First-principles data

At the PBEsol level, In2AlP2As (P3m1, trigonal) (remark: doubtful: it includes the strain energy of another functional's geometry) shows a heat of formation of -0.29 eV atom⁻¹.
According to PBEsol, FeCoNi6 (P4/mmm, tetragonal) has a volume of 10.5 Å³/atom.
According to GFN1-xTB (tight binding), SiC3 (P-4m2, tetragonal) has a volume of 8.2 Å³/atom.
According to SevenNet-l3i5 (machine-learned potential), Mg4AsBr5 (P-62m) has a volume of 29.6 Å³/atom.
At the PET-OMAD-S (machine-learned potential) level, RhCu3 (Cmmm) (-0.75% biaxial strain in the (001) plane) shows an E_strained − E_unstrained of 1.160 meV/atom and an average in-plane stress (tensile positive) of -2.074 GPa.
At the r2SCAN level, Ba5CoPb3O12 (Cm, monoclinic) shows a maximum site-projected spin moment of 2.500 Bohr magnetons.
At the PBE level, Ba2AlTaO6 (P4/mmm, tetragonal) shows a c33 of 211.7 GPa, a c44 of 118.2 GPa, a Poisson's ratio (Hill) of 0.226, a longitudinal sound velocity vl (polycrystalline) of 6.363 km/s, a polycrystalline transverse sound velocity of 3.787 km/s and a Debye characteristic temperature from elastic data of 528.7 K.
At the CHGNet 0.3.0 (machine-learned potential) level, W2MoSi6 (C222, orthorhombic) (+2% biaxial strain in the (001) plane) shows an E_strained − E_unstrained of 4.414 meV/atom and an average in-plane stress (tensile positive) of 2.765 GPa.
According to PBEsol, cubic SrTiO3 (-1% uniaxial strain along [001]) (remark: without LO-TO splitting) has a highest Γ-point phonon frequency of 554 cm-1. When unstrained SrTiO3 (cubic perovskite, Pm-3m) is measured, the highest zone-centre phonon is 544 cm⁻¹ (single crystal, 300 K, infrared ellipsometry).
At the optB88-vdW level, PbSiP2 (R3m, rhombohedral) (+0.8% biaxial strain in the (0001) plane) shows a computed VBM–CBM gap of 0.48 eV.
According to r2SCAN, CaZrPd4P4 (C2/m, monoclinic) (-1% biaxial strain in the (100) plane) has an a-axis lattice constant of 10.82 Å, a unit cell dimension b of 3.967 Å, a c of 8.006 Å, a density ρ of 7.077 g/cc, a nearest-neighbor distance averaged over all atoms of 2.418 Å and a shortest Ca nearest-neighbour distance of 3.073 Å.
At the PBEsol level, ZnWO3 (R-3c, rhombohedral) shows a volume of 10.5 Å³/atom.
At the PBE+U level, AgMn3O2F6 (P21/c, monoclinic) shows an a-axis lattice constant of 5.909 Å, a unit cell dimension b of 5.102 Å, a c of 10.50 Å and a lattice parameter β (conventional cell) of 97.80 °.
At the r2SCAN level, ordered CuIn0.5Ga0.5O2 (P-3m1, trigonal) (+2.4% uniaxial strain along [1-100]) shows a computed VBM–CBM gap of 0.77 eV.
At the PBE level, ZrNbTi2O8 (C222) (+0.8% biaxial strain in the (010) plane) shows a volume of 12.9 Å³/atom.
At the r2SCAN level, EuGeN2 (P3m1, trigonal) (+2.4% uniaxial strain along [1-100]) (remark: doubtful) shows a density of states N(E) averaged over approximately EF ± 0.2 eV of 0.603 states/eV per atom and a spin polarization near EF of 83.96 %.
At the PBE+D3(BJ) level, V3S4Se2 (P-3m1, trigonal) (+1% uniaxial strain along [11-20]) (remark: doubtful) shows a density of states N(E) averaged over approximately EF ± 0.2 eV of 0.646 states/eV per atom.
At the PBEsol level, BiRuO3 (R3c, rhombohedral) shows a density of states N(E) averaged over approximately EF ± 0.2 eV of 0.688 states/eV per atom.
According to PBE, ordered W0.25Mo0.75STe (Pm, monoclinic) (-1.5% biaxial strain in the (001) plane) (remark: doubtful) has an electron effective mass of 0.57 m0.
At the PBE level, kieserite-type H2CoSeO5 (-1% biaxial strain in the (001) plane) shows a volume of 11.0 Å³/atom.
According to PBE, Co6PdNi (Pm, monoclinic) (-4.5% biaxial strain in the (001) plane) has a density of states N(E) averaged over approximately EF ± 0.2 eV of 1.041 states/eV per atom, a spin polarization near EF of -69.42 % and a maximum site-projected spin moment of 1.673 Bohr magnetons.
At the PBEsol level, Ti3Fe3Sn2 (P-6m2, hexagonal) shows a volume of 15.4 Å³/atom.
According to SevenNet-l3i5 (machine-learned potential), TiPtSi2 (Pmn21, orthorhombic) (-1.5% biaxial strain in the (001) plane) has a volume of 14.6 Å³/atom.
At the HSE06 level, PbSnSb2 (R3m, rhombohedral) (at 2 GPa) shows a computed VBM–CBM gap of 0.00 eV.